Q: What does r²SCAN give for LuYSe2F2 in Immm?
A: The ΔH_f is -3.1 eV/atom.

Task: estimate the GGA-PBE result for VMnSi4 in P4/mmm (no spin).
Answer: ΔH_f -0.4 eV/atom

Task: estimate the GGA-PBE result for Ti3NbCo2 in Fmm2.
Answer: ΔH_f -0.2 eV/atom

Task: estimate the r²SCAN result for ZrCoGeH in P4/nmm.
Answer: ΔH_f -0.6 eV/atom

Task: estimate the r²SCAN result for Cs6NaSbTe in P-6.
Answer: ΔH_f -0.6 eV/atom

Q: What does r²SCAN give for Na2PtH6 in P-31m?
A: The ΔH_f is -0.3 eV/atom.

Task: estimate the r2SCAN0 result for CaGeF6 in Fm-3m.
Answer: ΔH_f -3.4 eV/atom

Task: estimate the r²SCAN result for Cs2AuN3 in P4/mmm.
Answer: ΔH_f -0.2 eV/atom

Task: estimate the r²SCAN result for GaAlP2 in R3m.
Answer: ΔH_f -0.6 eV/atom

Task: estimate the r²SCAN result for Ba(O2)3 in C2/c.
Answer: ΔH_f -0.8 eV/atom

Task: estimate the r²SCAN result for TiV2H6 in Immm.
Answer: ΔH_f -0.4 eV/atom

Task: estimate the r²SCAN result for Cs2TlCuF6 in Fm-3m.
Answer: ΔH_f -2.4 eV/atom

Task: estimate the r²SCAN result for NaCa2AuO4 in P4/m.
Answer: ΔH_f -2.0 eV/atom

Q: What does r2SCANh give for MgCdS2 in Pmc21?
A: The ΔH_f is -1.3 eV/atom.

Task: estimate the r²SCAN result for UMoB4 in Cmmm (spin polarisation off).
Answer: ΔH_f -0.5 eV/atom

Q: What does r²SCAN give for AgPtF6 in P-1?
A: The ΔH_f is -1.5 eV/atom.

Task: estimate the r2SCAN+rVV10 result for Ga2SeS in P63mc.
Answer: ΔH_f -0.7 eV/atom

Task: estimate the r²SCAN result for SrCaFeF6 in Imm2.
Answer: ΔH_f -3.5 eV/atom

Task: estimate the r2SCAN+rVV10 result for Li10Co5I24 in P-1.
Answer: ΔH_f -0.7 eV/atom

Q: What does r2SCAN+U give for tetragonal barium molybdate?
A: The ΔH_f is -2.7 eV/atom.
In experiments on BaMoO4 (I41/a), the formation enthalpy is -1550 kJ/mol, or -2.67 eV/atom (scheelite, tetragonal, powder, 298.15 K, solution calorimetry).

Q: What does r²SCAN give for FeRhPtCu in P4mm?
A: The ΔH_f is -0.2 eV/atom.

Q: What does r2SCAN+rVV10 give for Mg2RuCuAs2 in P4/nmm (spin polarisation off)?
A: The ΔH_f is -0.4 eV/atom.

Q: What does GGA-PBEsol give for CaMnNi2P2 in P-3m1?
A: The ΔH_f is -0.7 eV/atom.

Task: estimate the GGA-PBE result for NbReNi2B2 in Pmc21.
Answer: ΔH_f -0.4 eV/atom